- NbMoN$_{2}$ [P6$_{3}$/mmc, No. 194]: GGA-PBE compression modulus 330 GPa
- RbAlF4 [P4/mbm]: GGA-PBEsol mean atomic volume 13.8 A^3/atom; vs expt.: volume 13.74 Å³/atom (diffraction)
- NaLiAl$_{2}$S$_{4}$ [P3m1, No. 156]: PET-MAD-S 1.6 (machine-learned potential) ΔH$_{f}$ -1.26 eV per atom
- Ga$_{3}$Al$_{2}$As$_{5}$ [Cm, No. 8], (010) surface, 6.0 Å film: SevenNet-l3i5 (machine-learned potential) surface formation energy 0.63 J/m2
- Ge5Si3 [P3m1], neutral O interstitial, 48-atom cell, Si-rich: GGA-PBEsol defect formation enthalpy ΔH$_{f}$ -1.95 eV
- MoSSe [P3m1, No. 156], neutral v$_\text{Se}$ center (site 4 of 4), 36-atom cell, from the pure elements: PET-OMat-S+D3(BJ) (machine-learned potential) defect formation enthalpy ΔH$_{f}$ 2.98 eV
- MgCu2-type ZrV$_{2}$, neutral vanadium on the zirconium site, 24-atom cell: LDA electronic DOS in a window of about ±0.4 eV centered on the Fermi energy 1.819 states/eV per atom
- VWN$_{2}$ [Imm2, No. 44], (100) surface, 9.8 Å film: BLYP calculated energy band gap 0.00 eV